| Crystal | Space group | System | measured | Method | Remark | Result |
|---|---|---|---|---|---|---|
| Zr2NiSi | Amm2 | - | - | DFT-r2SCAN | - | calculated density 6.40 g/cc; decomposition energy ΔE_d (compound minus competing phases) 57 meV atom⁻¹; energy of cohesion 5.89 eV per atom; N(E_F) 1.00 per eV per atom |
| orthorhombic CsNO3 | Pmmn, No. 59 | - | - | Boltzmann equation in r2SCAN | - | mean fractional phonon linewidth at T = 300 K from r²SCAN Boltzmann transport calculations 54.22 % |
| monoclinic In2Mg3S6 | C2/m, No. 12 | - | - | DFT-PBEsol | - | formation energy per atom -1.02 eV per atom |
| Mg2GeO4 | R-3 | - | - | DFT-r2SCAN | - | theoretical Kane parameter E_p for the transition across the lowest direct bandgap 0.00 eV |
| ErBiCl6 | Amm2 | - | - | DFT-HSE06 | 4f levels left out | theoretical energy gap 4.08 eV |
| rhombohedral MoY3O6 | R-3, No. 148 | - | - | r2SCAN+U | - | theoretical minimum direct band gap 3.39 eV |
| orthorhombic Nd4O4Se3 | Amm2, No. 38 | - | volume = 19.66 Å³/atom (293 K, diffraction) | r2SCAN+rVV10 | - | average volume per atom 19.8 Å³ per atom |
| La2PtGa | Amm2 | - | - | DFT-r2SCAN | - | calculated density 8.50 g/cc; decomposition energy ΔE_d (compound minus competing phases) 60 meV atom⁻¹; energy of cohesion 5.02 eV per atom; N(E_F) 1.05 per eV per atom |
| antiperovskite Ca3SbN | - | - | - | DFT-HSE06 | - | phonon thermal conductivity in the direction of highest conductivity at 300 K from HSE06 Boltzmann transport calculations 6.85 W/mK; proportion of κ_lat remaining with grain-boundary scattering in 50 nm grains at 300 K (HSE06 hybrid functional) 64.9 % |
| hexagonal Al3Hf5C | P63/mcm, No. 193 | - | - | DFT-r2SCAN | - | formation energy per atom -0.52 eV per atom |
| triclinic In3AsS6 | P-1, No. 2 | - | - | r2SCAN+rVV10 | - | formation energy per atom -0.59 eV per atom |
| L21 GaFeCo2 | - | - | - | DFT-r2SCAN | - | elastic shear modulus 105 GPa; Young's modulus E 269 GPa |
| tetragonal Ta2Mg3O8 | I41/a, No. 88 | - | - | G0W0 with spin-orbit coupling | - | theoretical energy gap 6.69 eV |
| (10-1) monoclinic YSb3Te6 surface | P21/m, No. 11 | - | - | r2SCAN+rVV10 | - | surface energy per unit area 0.24 J/m2 |
| rhombohedral AgSmO2 | R-3m, No. 166 | - | - | DFT-r2SCAN | - | formation energy per atom -2.38 eV per atom |
| rhombohedral SnTi2La4O12 | R-3, No. 148 | - | - | DFT-r2SCAN | - | static dielectric constant ε_0 39.4 |
| rock-salt CaO | Fm-3m | gap: G0W0, wavelength: 589, thickness: 500 | - | r2SCAN with independent particles and G0W0's gap, where absorption reaches 1 per μm | by direct transitions alone, 0.45 eV above the indirect gap | photon energy at which the absorption coefficient reaches 1 μm⁻¹ 6.90 eV |
| rhombohedral BiTmO3 | R3c, No. 161 | - | - | DFT-r2SCAN | 4f moments left out | magnetization M 0.00 μB per atom |
| monoclinic Co2Zr6N | C2/m, No. 12 | - | - | DFT-r2SCAN | - | bulk modulus B 123 GPa |
| stannite ZnCu2GeS4 | I-42m, No. 121 | - | - | AMSET without the carriers' screening of phonons (r2SCAN's bands fitted to HSE06's, with spin-orbit coupling) | - | relative contribution of polar optical phonons to electron scattering in the pure crystal at 600 K 93 %; n-type power factor anisotropy at 600 K (AMSET, best-axis peak over worst-axis value at the same doping) 1.6; (S²σ)_max along the best-performing axis (n-type, T = 600 K, AMSET) 10.9 μW/(cm K²); AMSET n-type conductivity at 600 K for n = 10¹⁹ cm⁻³ 135 S/cm; electron drift mobility μ computed using AMSET at a carrier density of 10¹⁹ cm⁻³ and 600 K 84 cm²/(V s) |
| (01-11) EuGe2-type CaSi2 surface | - | - | - | r2SCAN+rVV10 | - | work function φ 4.00 eV |
| Tb2SeS2 | Pnma | - | - | HSEsol | 4f levels left out | theoretical energy gap 1.02 eV |
| (101) chalcopyrite NaPN2 surface | - | - | - | DFT-r2SCAN | may be polar | surface energy per unit area 1.99 J/m2 |
| monoclinic Zn2MgSe3 | Cc, No. 9 | - | - | r2SCAN's bands fitted to HSE06's (with spin-orbit coupling) | - | bandgap of the input band structure (HSE06 with SOC) 2.65 eV |